Simulation summary

## Cs<sub>2</sub>Sn<sub>5</sub>Si<sub>3</sub>B<sub>16</sub>N<sub>16</sub>F<sub>24</sub> (P1, no. 1)
DFT-HSE06 results
high-frequency dielectric constant ε<sub>∞</sub>: 2.39
min. optical phonon freq. (Γ point): 5 cm-1
highest zone-centre phonon wavenumber with the longitudinal-optical (LO) correction: 1552 cm-1

## orthorhombic MgB<sub>12</sub>C<sub>2</sub>
DFT-r2SCAN results
formation enthalpy: -0.2 eV per atom

## Ba<sub>4</sub>PdP<sub>2</sub> (I-42d, no. 122), temperature: 300
Boltzmann equation in r2SCAN+rVV10 results
directionally averaged lattice thermal conductivity κ<sub>L</sub> at 300 K from the r2SCAN phonon BTE: 1.27 W/(m·K)
lattice thermal conductivity along the least conductive direction at 300 K (BTE, r2SCAN): 1.20 W/(m·K)
lattice thermal conductivity anisotropy ratio κ<sub>max</sub>/κ<sub>min</sub> at 300 K (BTE, r2SCAN): 1.16
mean fractional phonon linewidth at T = 300 K from r²SCAN Boltzmann transport calculations: 2.43 %
wave-like tunneling fraction of the lattice thermal conductivity at 300 K from the Boltzmann transport equation with r2SCAN: 11.97 %

## (211)-oriented Nb<sub>2</sub>CoB<sub>2</sub> surface (P4/mbm, no. 127)
DFT-r2SCAN results
work function Φ: 4.2 eV

## Ba<sub>3</sub>Bi<sub>4</sub> (Fdd2, no. 43)
r2SCAN+rVV10 results
formation enthalpy: -1.0 eV per atom

## BiGaSe<sub>2</sub> (R-3m, no. 166)
r2SCAN+rVV10 results
V/N: 25 A^3/atom

## ZnSi<sub>2</sub>B<sub>12</sub> (Pnma, no. 62)
DFT-r2SCAN results
formation enthalpy: 0.0 eV per atom

## LaSiSb (Cmcm, no. 63), spin-orbit: if heavy
the Boltzmann equation for a metal (on r2SCAN's electron-phonon coupling, with PBEsol's spin-orbit correction) results
ρ<sub>ph</sub>(300 K) from r2SCAN with any SOC correction: 21.12 μΩ cm
lowest principal value of ρ<sub>e</sub>-ph at 300 K from r2SCAN with any correction for spin-orbit interaction: 13.78 μΩ cm
r2SCAN electrical resistivity anisotropy ratio (max/min, including any SOC correction): 8.37
r2SCAN electron mean free path at 300 K, including any spin-orbit correction: 10.6 nm
Drude relaxation time at 300 K: 11.2 fs
ρ(300 K) for 8 nm × 8 nm wire (r2SCAN, SOC-corrected where applicable): 30.0 μΩ cm

## Cs<sub>2</sub>Co<sub>3</sub>NbS<sub>4</sub> (C222, no. 21), wavelength: 633, thickness: 10
DFT-r2SCAN results
b* (yellowness/blueness): 3
chroma C*: 3
integrated solar absorptance A<sub>sol</sub> of an optically flat surface: 69 %
light transmittance τ<sub>v</sub> of a layer of thickness 10 nm under daylight illumination: 46 %
hyperbolic bandwidth: 0.00 eV
difference in reflectivity between polarization directions at a wavelength of 633 nm: 12 points

## BSF (P63mc), temperature: 300, grain: 20
Boltzmann equation in r2SCAN+rVV10 results
directionally averaged lattice thermal conductivity κ<sub>L</sub> at 300 K from the r2SCAN phonon BTE: 17.11 W/(m·K)
lattice thermal conductivity along the least conductive direction at 300 K (BTE, r2SCAN): 1.26 W/(m·K)
lattice thermal conductivity anisotropy ratio κ<sub>max</sub>/κ<sub>min</sub> at 300 K (BTE, r2SCAN): 19.84
mean fractional phonon linewidth at T = 300 K from r²SCAN Boltzmann transport calculations: 1.28 %
wave-like tunneling fraction of the lattice thermal conductivity at 300 K from the Boltzmann transport equation with r2SCAN: 0.37 %
average κ<sub>lat</sub> (r2SCAN+vdW, 300 K, grain size 20 nm): 6.8 W/(m·K)

## Rb<sub>3</sub>ReO<sub>5</sub> (P-42<sub>1</sub>m, no. 113)
r2SCAN0 results
ε<sub>s</sub>: 10

## Cu(NH2)2 (C2/m)
r2SCAN+rVV10 results
formation enthalpy: -0.1 eV per atom

## K<sub>11</sub>In(PO<sub>4</sub>)<sub>4</sub> (P1, no. 1)
DFT-HSE06 results
calculated smallest valence-to-conduction band separation at the same k-point: 4.75 eV

## Mg4Se3S (R3m)
DFT-HSE06 results
calculated smallest valence-to-conduction band separation at the same k-point: 3.69 eV

## Ag<sub>2</sub>Au<sub>2</sub>SiSe<sub>4</sub> (C2, no. 5)
r2SCAN+rVV10 results
elastic shear modulus: 16 GPa
Young's modulus (Y): 41 GPa

## wakefieldite (YVO<sub>4</sub>)
DFT-r2SCAN results
K<sub>0</sub>: 139 GPa
measured: bulk modulus 130 GPa (powder, high-pressure X-ray diffraction in nitrogen)